According to DFT-r2SCAN, CaCoIn2 (Cmcm) (no spin) has an enthalpy of formation of -0.17 eV atom⁻¹. At the DFT-r2SCAN level, Au$_{3}$In$_{3}$Sn$_{4}$Bi$_{2}$ (P3m1) shows an enthalpy of formation of -0.10 eV atom⁻¹. According to r²SCAN+U, Cs$_{2}$CrTiCl$_{6}$ (P2$_{1}$/c) (remark: the magnetic order is undecided) has a magnetic moment of 0.20 μ_B/atom. According to DFT-r2SCAN, Li4Fe5(PO4)6 (P-1) has an enthalpy of formation of -2.21 eV atom⁻¹. According to an optimally tuned hybrid (PBE-based), Ca$_{2}$GeSiN$_{4}$ (I$\bar{4}$) has a short-range HFX fraction α$_{SR}$ (tuned) of 22.1 % and a spread of the WF selected for tuning of 1.63 Å². At the r²SCAN+rVV10 level, Na$_{5}$WO$_{4}$N (Cmc2$_{1}$) shows a magnetic moment of 0.00 μ_B/atom. At the DFT-r2SCAN level, SrZn$_{2}$Sb$_{2}$ (P$\bar{3}$m1) shows a density of 5.63 g cm⁻³, a cohesion energy of 2.57 eV atom⁻¹ and a DOS(E$_{F}$) of 0.01 per eV per atom. At the r²SCAN+U level, K$_{2}$CrCl$_{4}$ (P4/mmm) shows a density of 2.15 g cm⁻³ and an energy above the lowest-energy combination of other phases of 11 meV/atom. According to DFT-r2SCAN, LaV2OF5 (Fdd2) has a density of 4.47 g cm⁻³, an energy above the lowest-energy combination of other phases of 165 meV/atom and a cohesion energy of 5.63 eV atom⁻¹. According to DFT-PBE, K$_{2}$ReN$_{3}$ (Cmc2$_{1}$) has a density of 4.01 g cm⁻³ and a cohesion energy of 4.56 eV atom⁻¹. When Co2SiO4 (Pnma) is measured, the formation enthalpy is -353 kcal/mol, or -2.19 eV/atom (single crystal, 298 K). At the DFT-r2SCAN level, spinel Co$_{2}$SiO$_{4}$ shows an enthalpy of formation of -1.89 eV atom⁻¹. At the DFT-r2SCAN level, Cs2Be2(SO4)3 (Imm2) shows a high-frequency dielectric constant ε$_{∞}$ (r2SCAN) of 2.18. According to DFT-HSE06, K$_{3}$Cu$_{3}$Sb$_{2}$ (R$\bar{3}$m) has a computed band gap of 1.82 eV. At the DFT-HSE06 level, Mg$_{2}$AlTaO$_{6}$ (R3) shows a computed band gap of 6.24 eV. At the DFT-HSE06 level, RbCu$_{2}$P (R$\bar{3}$m) shows a computed min. direct gap of 2.39 eV, a density of 3.68 g cm⁻³ and an energy above the lowest-energy combination of other phases of -5 meV/atom. According to r²SCAN+rVV10, KVMoO$_{6}$ (P1) has a magnetic moment of 0.00 μ_B/atom. At the DFT-r2SCAN level, Pd$_{2}$SbTe (P$\bar{6}$m2) shows a mean atomic volume of 21.3 A^3/atom. As measured, CoO2 (Cm) has a volume of 10.12 Å³/atom (diffraction). At the r²SCAN+U level, CoO$_{2}$ (I$\bar{4}$2d) shows a mean atomic volume of 19.1 A^3/atom. According to DFT-r2SCAN, ThPtSn (P6$_{3}$mc) has a density of 12.33 g cm⁻³, an energy above the lowest-energy combination of other phases of 100 meV/atom, a cohesion energy of 6.04 eV atom⁻¹ and a DOS(E$_{F}$) of 0.10 per eV per atom. At the DFT-r2SCAN level, V$_{2}$SI$_{2}$ (Fddd) shows a magnetic moment of 0.00 μ_B/atom. At the r²SCAN+U level, BaFeSi$_{2}$O$_{6}$ (I4/m) shows a mean atomic volume of 14.3 A^3/atom. According to DFT-HSE06, BaSi2O5 (Pnma) has a computed band gap of 6.60 eV. At the r²SCAN+rVV10 level, PbO (P213) shows an elastic shear modulus of 20 GPa and a modulus of elasticity in tension of 51 GPa. At the DFT-r2SCAN level, ThNbO$_{4}$F (Pnma) shows a magnetic moment of 0.00 μ_B/atom. According to DFT-r2SCAN, Cs2Ti3Te6 (P-31m) (remark: the magnetic order is undecided) has a maximum atomic magnetic moment μ$_{max}$ of 0.72 μ_B, a saturation magnetic polarisation J$_{s}$ of 0.06 T, a magnitude of the spin polarisation of the Fermi-level density of states of 98 % and an energy gain of the FM state over the most stable alternative spin configuration of 0.0 meV per magnetic atom. At the r²SCAN+D4 level, Hg$_{3}$AsSe$_{4}$I (P6$_{3}$mc) shows a density of 7.03 g cm⁻³ and an energy above the lowest-energy combination of other phases of -8 meV/atom. At the r²SCAN+rVV10 level, NaTlCa$_{2}$S$_{4}$ (Cmmm) shows an enthalpy of formation of -1.58 eV atom⁻¹. According to DFT-r2SCAN, Li$_{2}$ZrBr$_{6}$ (Fddd) has a mean atomic volume of 28.3 A^3/atom. At the r²SCAN+rVV10 level, Ag2PbTe2 (P-3m1) shows a compression modulus of 52 GPa. According to DFT-r2SCAN, Ba$_{2}$Cr$_{3}$O$_{4}$Cl$_{2}$ (I4/mmm) has a computed min. direct gap of 1.90 eV. At the r²SCAN+rVV10 level, NaTlCdTe$_{2}$ (I$\bar{4}$m2) shows a density of 6.20 g cm⁻³, an energy above the lowest-energy combination of other phases of 83 meV/atom and a cohesion energy of 2.52 eV atom⁻¹. At the DFT-r2SCAN level, CdPdF$_{4}$ (I4/mcm) shows an enthalpy of formation of -1.93 eV atom⁻¹.